DFT results

ordered Mg0.5Cd0.5Se in R3m, No. 160, -3.6% uniaxial strain along [0001] by r²SCAN => calculated band gap 1.86 eV
dicalcium silicide in Fm-3m, No. 225 by r²SCAN => mean lattice thermal conductivity at 300 K 9.026 W/(m K), mean lattice thermal conductivity at 300 K with a single isotope of each element 9.253 W/(m K)
Zr2CoNi in P21/m, at 12 GPa by PET-OMAD-S (machine-learned potential) (remark: without LO-TO splitting) => highest zone-center phonon frequency 259 cm⁻¹
orthorhombic lanthanum scandium oxide in Pnma, No. 62, +0.8% biaxial strain in the (001) plane by r²SCAN => lowest optical phonon at the zone centre (negative if imaginary) 91.12 cm⁻¹, mean electronic relative permittivity 4.620, long-wavelength refractive index (mean over directions) 2.149 [experiment: LaScO3 (Pnma): refractive index 2.11 (film, ellipsometry at 400 nm)]